Calculated properties

Crystal & Symmetry & expt. & Theory & Remark & Result \\
\hline
Mo2NSn & P6_3/mmc, #194 & - & MACE-MPA-0 (machine-learned potential) & - & atomic volume 15 Å^3/atom \\
B6MoSc2 & P6/mmm, #191 & - & DFT (PBEsol) & - & atomic volume 9 Å^3/atom \\
Sn3SSe5 & P3m1 & Sn3SSe5 (alloy, P-3m1): optical gap 1.41 eV (300 K, piezoreflectance) & HSE06+D3(BJ) & - & computed energy band gap 1.3 eV \\
ordered Sr0.5Ca0.5AlSiO4F & C2, #5 & - & DFT (r2SCAN) & doubtful & mh* (harmonic average over directions) 3.040 m₀ \\
HfTe & P-6m2, #187 & - & DFT (PBEsol) & - & bulk modulus B 113 GPa \\
AsBrTe & P3m1, #156 & - & PET-MAD-S 1.6+D3(BJ) (machine-learned potential) & - & lowest optical phonon frequency at Γ (imaginary shown as negative) 70.38 cm⁻¹ \\
Al3CuNiRu & P3m1, #156 & - & DFT (PBEsol) & - & lowest optical phonon frequency at Γ (imaginary shown as negative) 130.9 cm⁻¹; e-ph resistivity at room temperature (I ∥ ab) 17.23 μΩ cm; phonon resistivity ρph parallel to c at room temperature 17.41 μΩ cm; λep 0.487; electronic mean free path ℓ at room temperature 7.514 nm \\
AlAsO4 & Cmmm, #65 & - & DFT (PBEsol) & doubtful: two programs disagree under PBEsol & computed minimum direct band gap 1.218 eV \\
AlAs3GaIn & Cm, #8 & - & DFT-LDA & - & electron effective mass 0.04 m₀ \\
HfPdZn2 & P4/mmm, #123 & - & PBEsol+DMFT & - & largest local d moment surviving at long times in the paramagnet 0.015 μB; largest equal-time local magnetic moment of any d shell 0.753 μB; m*/m_band 1.006 \\
InLi2SScSe4Zn & Cm, #8 & - & r2SCAN0 & doubtful: it includes the strain energy of another functional's geometry & mixing energy relative to Li2ZnIn2Se4S and Li2ZnSc2Se4S in the Cm structure -7.811 meV per atom \\
K3SeO4H & P-43m & - & DFT-LDA & - & formation energy -1.2 eV/atom \\
Hf4ZrTiSn2 & I4/mmm & - & DFT (PBEsol) & - & bulk modulus B 118 GPa \\
AlBaGeSr & Amm2, #38 & - & r2SCAN+D3(BJ)-ATM+SOC & - & formation energy -0.5 eV/atom \\
AuBiMg & P3m1, #156 & - & DFT (r2SCAN) & without LO-TO splitting & ω_max(Γ) 214 cm⁻¹ \\
Hf2ReS4Se4Ta & C2/m, #12 & - & rMGGAC & - & electronic DOS in a window of about ±0.4 eV centered on the Fermi energy 0.460 states/eV per atom \\